N substituting for O (next to 2 Mg and 2 Zn) in MgZn3O4 in Pmm2 (25% N) was studied in PBEsol (remark: doubtful: the moment doesn't fit the electron count, so bands are partly filled on this k-mesh), where its theoretical width of the largest electronic gap close to EF equals 0.591 eV and its theoretical energy of the lowest unoccupied state relative to the highest occupied state equals 0.000 eV. In the lab, Mg0.25Zn0.75O (alloy, wurtzite, P63mc) shows a band gap of 3.8 eV (film, 300 K, optical absorption).
Within HSE03, a neutral Be vacancy in BeMg2S2Se in P3m1 (24-atom cell) is found to have a theoretical width of the largest electronic gap close to EF of 2.627 eV, a theoretical energy of the lowest unoccupied state relative to the highest occupied state of 0.597 eV, a net spin magnetization integrated over the cell of 1.998 μB and a largest local magnetic moment (spin contribution) of 0.396 μB.
Within LDA, ordered Ge₀.₅Si₀.₅O₂ in No. 113 is found to have a theoretical width of the largest electronic gap close to EF of 2.903 eV and a theoretical energy of the lowest unoccupied state relative to the highest occupied state of 2.903 eV.
Within PBEsol, Sb_Si in Ba₃SiO₅ in No. 140 (1/4 substitution) is found to have a theoretical width of the largest electronic gap close to EF of 1.708 eV and a theoretical energy of the lowest unoccupied state relative to the highest occupied state of 0.484 eV.
A neutral Y-on-Al antisite in YScAl2N4 in R-3m (32-atom cell) was studied in PBEsol, where its theoretical width of the largest electronic gap close to EF equals 0.265 eV and its theoretical energy of the lowest unoccupied state relative to the highest occupied state equals 0.265 eV.
Mo4Se3S5 in Cm was studied in PBE+D3(BJ), where its theoretical width of the largest electronic gap close to EF equals 0.729 eV and its theoretical energy of the lowest unoccupied state relative to the highest occupied state equals 0.729 eV.
Within PBEsol, V_Al× (site 2 of 3) in scandium gallium aluminum nitride (ScGaAl₆N₈) in No. 12 (48 atoms per supercell) is found to have a theoretical width of the largest electronic gap close to EF of 2.742 eV and a theoretical energy of the lowest unoccupied state relative to the highest occupied state of 0.000 eV.
V_Ge× in scheelite-type HfGeO₄ (24 atoms per supercell) was studied in PBE0@PBE, where its theoretical width of the largest electronic gap close to EF equals 3.441 eV, its theoretical energy of the lowest unoccupied state relative to the highest occupied state equals 2.745 eV, its net spin magnetization integrated over the cell equals 4 μB and its largest local magnetic moment (spin contribution) equals 0.430 μB.